DFT results

| formula | symmetry | system | functional | remark | result | experimental value |
|---|---|---|---|---|---|---|
| Ge5Si3 | P3m1, #156 | P_Ge (site 3 of 5), P doping level: 5% | r²SCAN+rVV10 | doubtful | cell spin magnetic moment 0.000 μB; largest local spin magnetic moment μ_spin 0.000 μB | - |
| TaSi2 (tantalum silicide) | Fddd, #70 | neutral V_Ta, 36-atom host supercell | GGA-PBE | - | average outward displacement of the defect's nearest neighbors -0.061 Å; maximum host-atom displacement 0.223 Å | - |
| monoclinic Cu2GeS3 | - | (010) face, 11.1 Å thick | PET-OMAD-S (machine-learned potential) | - | surface energy γ 0.4 J m⁻² | - |
| Co | - | thin film exposing the (111) face, approximately 10 Å thick, with Fe on the outermost Co sites | GGA-PBEsol | - | magnetization M 1.9 μ_B/atom | - |
| CdHgS2 (cadmium mercury sulfide) | Pca21, #29 | (100) face, 7.2 Å thick | GGA-PBE | doubtful: it includes the strain energy of another functional's geometry | surface energy γ 0.2 J m⁻² | - |
| demicheleite-(Br) (BiBrS) | - | Pb_Bi, sublattice concentration 1/8 | MACE-MPA-0 (machine-learned potential) | doubtful: it includes the strain energy of another functional's geometry | ΔE_sub 0.1 eV | - |
| B2 RuSc | - | (110) face, 11.3 Å thick | GGA-PBE | - | ⟨d_NN⟩ 2.739 Å; slab thickness between the outermost nuclei 8.998 Å; min. internuclear distance 2.725 Å | - |
| GeO4Zr | I41/a, #88 | (001) face, 5.3 Å thick | GGA-PBE | - | EA 3.7 eV | - |
| WSi2 | - | (001) film, about 8 Å thick | r²SCAN | - | work function 4.6 eV | - |
| Ag3AsS4 | P-43m, #215 | neutral Ag_i, 32-atom host supercell | LDA | - | near-Fermi-level density of states (DOS, window half-width ≈ 0.4 eV) 0.136 states/eV per atom | - |
| Ti8Si7Ge | C2/m | Ga substituting for Si (site 2 of 5), 1 in 14 | GGA-PBEsol | - | ΔE_sub 0.2 eV | - |
| alpha-MnS | - | Se_S, sublattice concentration 1/16 | PET-OMat-S (machine-learned potential) | not the ground state | ΔE_sub 0.5 eV | - |
| intermetallic Ag2GaSn | P-6m2, #187 | (11-20) face, 8.1 Å thick | r²SCAN | - | work function 4.2 eV | - |
| Co2FeSi | Fm-3m | - | r²SCAN | - | average Fermi velocity 7.958 10⁵ m/s; largest local spin magnetic moment μ_spin 3.079 μB | ordered moment = 2.6 μB (L2_1 full Heusler, for Fe, 300 K, XMCD at L2) |
| AgIn | P-6m2 | (11-20) surface, 6.3 Å film | vdW-DF-cx | - | near-Fermi-level density of states (DOS, window half-width ≈ 0.2 eV) 0.340 states/eV per atom | - |
| AsNb2P | Pc, #7 | - | GGA-PBEsol | - | lattice parameter along the a axis 4.781 Å; b-axis lattice constant 4.782 Å; c 6.195 Å; crystallographic density D_x 7.415 g/cm³; ⟨d_NN⟩ 2.544 Å; angle between the a and c axes of the conventional cell 112.7 deg | - |